Computed values

crystal, symmetry, case, experiment, method, remark, result
C14H12O8S4, P-1, -, -, r2SCAN, -, hole mass (harmonic mean over directions) 2.203 m_e
In4AlNSb4, R3m, -, -, PET-OMAD-S (machine-learned potential), -, bulk modulus 47 GPa
NaInO2 (sodium indate), R-3m, -2.4% uniaxial strain along [1-100], "NaInO2 (R-3m): optical gap 3.85 eV (from a Tauc plot, at an unstated temperature, by diffuse reflectance, on a powder)", AM05, -, calculated smallest direct gap 2.189 eV
Li6AsSb, P-6m2, -, -, WC, -, mean electron mass 0.28 electron masses
ScTiO3, Pmn21, -, -, HSE06, doubtful, hole mass (harmonic mean over directions) 1.907 m_e
MoCo2Ti, I4/mmm, at 10 GPa, -, r²SCAN-L, -, density of states within about 0.2 eV of the Fermi level 1.090 states/eV per atom; mean Fermi velocity 3.384 10⁵ m/s
ordered Sn0.5Si3.5C, Cm, -, -, HSE06, doubtful, calculated band gap 0.30 eV
Ca2MnSbO6, C2/m, +3.6% shear strain between [001] and [010], -, r²SCAN+rVV10, not the ground state, hole mass (harmonic mean over directions) 1.389 m_e; largest spin moment on one atom 3.398 μB; energy relative to the unstrained cell 3.825 meV/atom; shear stress 2.908 GPa
Ti2SnSe6, C2/m, -, -, rev-vdW-DF2, -, volume 23.9 Å³ per atom
Pb2TiSnO6, P4/mmm, -, -, HSE06, doubtful: it includes the strain energy of another functional's geometry, energy of formation -1.88 eV per atom
Sn3O4, P21/c, -, -, LDA, -, volume 15.9 Å³ per atom
MnCo8Pt2Pd, Amm2, -, -, r2SCAN, -, energy of formation -0.11 eV per atom
BaCuNiF6, C2, -, -, r2SCAN, -, volume 15.2 Å³ per atom
SrLaAgSTe2, Cmcm, -, -, r2SCAN, -, energy of formation -1.63 eV per atom
Ta3VMoC5, Cm, -, -, PBEsol, -, density of states within about 0.2 eV of the Fermi level 0.408 states/eV per atom
Ni12AlP3, P4/mmm, -1.6% biaxial strain in the (100) plane, -, r²SCAN+rVV10, -, density of states within about 0.4 eV of the Fermi level 0.714 states/eV per atom
TiV4Cr, F-43m, -, -, PET-OMat-S (machine-learned potential), -, longitudinal speed of sound in a polycrystal 5.909 km/s; transverse speed of sound in a polycrystal 2.517 km/s; elastic Debye temperature 351.3 K
Cd2BO3F, R-3c, -, -, r2SCAN, -, energy of formation -1.92 eV per atom
NbTaW4CN5, Pm, -, -, r²SCAN+rVV10, -, density of states within about 0.4 eV of the Fermi level 0.353 states/eV per atom
TaTiCo4Mo2, P-4m2, -, -, PET-OMat-S (machine-learned potential), -, shear modulus (Hill average) 58.55 GPa; Young's modulus (Hill average) 159.2 GPa; elastic constant C11 282.4 GPa; elastic constant C12 116.0 GPa; elastic constant C13 166.6 GPa; elastic constant C33 239.0 GPa
Hf3Nb2N5, C2/m, -, -, PET-OMAD-S (machine-learned potential), -, bulk modulus 253 GPa
Pb2SnSTe2, I4/mmm, at 4.5 GPa, -, MS-PBEl, doubtful: the gap is so narrow that the bands may be crossed or inverted, calculated band gap 0.02 eV
Pt4PdFe7, P-1, -, -, PBEsol, -, energy of formation -0.07 eV per atom
Sr3Ag2Zn2P4, P-3m1, -, -, HSE06, doubtful: it includes the strain energy of another functional's geometry, energy of formation -0.78 eV per atom